DFT results

YNbO4 (space group P-4m2), at 12 GPa
functional: PBEsol
remark: doubtful
CBM effective mass: 0.59 m_e

ordered In0.5Ga0.5Se0.5Te0.5 (space group R3m), biaxial ε∥ = +1%, (0001) plane
functional: PBE+D3(BJ)
lowest zone-center optical phonon frequency (negative if imaginary): 43.22 1/cm

Ba2RuPbO6 (space group P4/mmm)
functional: MACE-MPA-0 (machine-learned potential)
remark: without LO-TO splitting
highest-frequency Γ mode without LO–TO splitting: 619 1/cm

SnTiSe4 (space group P-3m1)
functional: PBE+D3(BJ)
c33: 40.27 GPa
c44: 10.83 GPa
Poisson's ratio (Hill): 0.260

Sr4As2O (space group I4/mmm)
functional: HSE06@PBE
calculated Eg: 1.92 eV

Al6Sb5As (space group Pm)
functional: PBEsol
CBM effective mass: 0.13 m_e

Si3C (space group R3m), -3% strain along the [0001] axis, no transverse cell relaxation
functional: PBE
remark: doubtful
strain energy: 13.42 meV per atom

AuIn3PAs3 (space group Amm2)
functional: SevenNet-l3i5 (machine-learned potential)
average volume per atom: 27.6 A^3/atom

ordered W0.5Mo0.5O3 (space group Amm2), +3% strain along the [010] axis, no transverse cell relaxation
functional: PBE
CBM effective mass: 0.53 m_e

ordered Cs0.5Rb0.5I4 (space group Pc)
functional: PBE
average volume per atom: 52.0 A^3/atom

defect chalcopyrite MnGa2S4, ferromagnetic configuration
functional: PBEsol
average volume per atom: 21.2 A^3/atom
lab value: MnGa2S4 (C2/c): volume = 20.77 Å³/atom (diffraction)

CaZnGeSb2 (space group P-6m2), constrained to the CaZnGeAs2 lattice
functional: LDA
density of states N(E) averaged over approximately EF ± 0.2 eV: 0.363 states/eV per atom